crystal, space group, case, theory, volume [Å³/atom], experimental value
HfSi2O6, C222, -, BLYP, 17.6, -
PtCuAl, F-43m, -, EAM (force field), 15.3, -
ordered AlP0.5Sb0.5, R3m, (0001)-plane biaxial strain: +2%, PET-OMat-S (machine-learned potential), 26.1, -
Pd, -, under an applied pressure of 5 GPa, DFT-PBEsol, 14.2, Pd (Fm-3m) at ambient pressure: volume 14.71 Å³/atom (diffraction)
B2 HfRu, Pm-3m, -, DFT (LDA), 16.1, volume 16.77 Å³/atom (diffraction)
BiInCu6, Pmm2, (001)-plane biaxial strain: +1.2%, PET-OMat-S (machine-learned potential), 15.4, -
SnTiBa2O6, Fm-3m, under an applied pressure of 6 GPa, r²SCAN+rVV10, 12.9, -
ordered In0.5Ga0.5Se, P-6m2, -, DFT (LDA), 26.0, -
IrBa2O4, I4/mmm, +3% uniaxial strain parallel to [100], DFT (r2SCAN), 15.6, -
PdCo3Si8, Cmmm, -, GFN1-xTB (tight binding), 14.4, -
Zn2HgTe3, P3m1, -, Stillinger-Weber (force field), 30.0, -
Ti, Im-3m, -, CHGNet 0.3.0 (machine-learned potential), 17.5, "volume 17.68 Å³/atom (298 K, diffraction)"